First-principles data

With MEAM (force field), we obtain for PdCu4 in I4/m (+2.25% uniaxial strain along [001]) a volume of 12 Å³ per atom. In experiments on unstrained PdCu4 (P42/m), the volume is 12.44 Å³/atom (diffraction).
Calculations on Ba4Hf3O10 in No. 139 with OFR2 (remark: doubtful) yield a hole mass (harmonic mean over directions) of 1.442 m_e.
With optPBE-vdW, we obtain for Zr2Sb in No. 139 a density of states within about 0.4 eV of the Fermi level of 0.728 states/eV per atom.
With SG4, we obtain for wurtz-stannite AgCd2GaSe4 a volume of 26 Å³ per atom.
Calculations on In3Ga4P6As in No. 160 ((0001) in-plane biaxial strain of +3%) with DFT (r2SCAN) (remark: without LO-TO splitting) yield a highest zone-center phonon of 371 cm⁻¹.
Calculations on HgF2 in Pnma (+3% uniaxial strain along [100], other dimensions held) with hybrid DFT (HSE06) yield a theoretical band gap of 2.7 eV.
Calculations on MgTlF3 in Pm-3m (at 2 GPa) with r2SCAN+SOC yield a theoretical smallest direct gap of 4.440 eV.
With hybrid DFT (HSE06), we obtain for MgSn4SeTe4 in No. 107 a formation energy of -0.4 eV per atom.